* Ag₂Bi₂O₂SSe (P4mm): rVV10 bulk modulus K 76 GPa
* hexagonal Fe₃Sn, biaxial ε_∥ = +1.2%, (0001) plane: SCAN+rVV10 average volume per atom 14.1 Å^3/atom; vs experimental value: unstrained Fe3Sn (P63/mmc): volume = 13.98 Å³/atom (diffraction)
* LaNi₂P₂ (I4/mmm), biaxial ε_∥ = -1%, (001) plane: DFT (PBEsol) ρλ along the c-axis 13.01 10⁻¹⁶ Ω m², strain energy E_s 2.210 meV atom⁻¹, avg. in-plane stress (+ = tension) -2.497 GPa
* ordered AlP₀.₂₅As₀.₅Sb₀.₂₅ (P-42m): DFT (LDA) lowest zone-center optical phonon frequency (negative if imaginary) 81.70 cm-1
* AlPt₂W (P4/mmm): PET-OMAD-S (machine-learned potential) bulk modulus K 245 GPa
* Pd₃Zn (P-6m2): optB88-vdW average volume per atom 15.0 Å^3/atom
* CaNO₂Ta (I4/mcm): MACE-MPA-0+D3(BJ) (machine-learned potential) average volume per atom 12.3 Å^3/atom
* BiBr₂SbTe₂ (Pm): DFT (LDA) average volume per atom 33.2 Å^3/atom
* AsS₂Sc₃Se₄ (Cm): rVV10 formation energy from the elements -1.40 eV/atom
* Ti2GeSi2 (Immm): PET-OMat-S (machine-learned potential) average volume per atom 15.5 Å^3/atom
* Ti3InN (Pm-3m), -2% biaxial strain in the (001) plane: vdW-DF3-opt1 avg. in-plane stress (+ = tension) -2.779 GPa
* AgAu₂Zn (Pm): BEEF-vdW formation energy from the elements -0.08 eV/atom